Computed values

We ran AM05 on a neutral vacant Sc site (Va_{Sc}) (site 2 of 2) in Al2Sc3N5 (R-3m, No. 166) (calculated in a cell of 40 atoms) and found that its total spin magnetic moment of the cell is 1.09 Bohr magnetons and its largest single-site spin moment (m_max) is 0.199 Bohr magnetons. When the (0001) surface of beta-Si3N4 (P63/m) (4.4 Å film) is calculated with AM05, the theoretical direct gap Eg,dir is 1.306 eV. Measurements on bulk Si3N4 (cubic spinel, Fd-3m) find a band gap of 4.8 eV (powder, soft X-ray absorption and emission spectroscopy). When a (010)-oriented surface of AlGaInAs3 (Cm, No. 8) (slab thickness = 8.3 Å) is calculated with GGA-PBE, the γ_surf is 0.54 J m⁻². We ran DFT-LDA on the (110) surface of YScN2 (P4/mmm) (9.4 Å film) and found that its theoretical band-gap energy is 0.00 eV. When a (11-20)-oriented surface of δ-WN (P-6m2, No. 187) (slab thickness = 5.7 Å) is calculated with DFT-LDA, the E_vac − EF is 4.52 eV. Experimentally, WN (phase not stated) has a work function of 5 eV. When WO3 (P-421m, No. 113) is calculated with revTPSS, the theoretical largest Eg near the Fermi energy is 1.214 eV and the theoretical energy gap between occupied and unoccupied states is 1.214 eV. Experiment gives WO3 (phase not stated) a band gap of 2.8 eV (orthorhombic). We ran DFT-LDA on GaTlS2 (P3m1, No. 156) (remark: doubtful: the gap is so narrow that the bands may be crossed or inverted) and found that its theoretical direct gap Eg,dir is 0.061 eV. As measured, GaTlS2 (monoclinic, C2/c) has a smallest direct gap of 2.62 eV (single crystal, low temperature, exciton peak plus estimated exciton binding energy, exciton absorption). When Mn substituting for Ni in CoPdNi (P3m1) (11.1% Mn) is calculated with GGA-PBEsol, the unit-cell parameter a is 2.594 Å, the unit-cell edge length c is 6.218 Å, the average of the 12 shortest interatomic distances from the doping site is 2.574 Å and the change in average atomic volume is 0.592 %.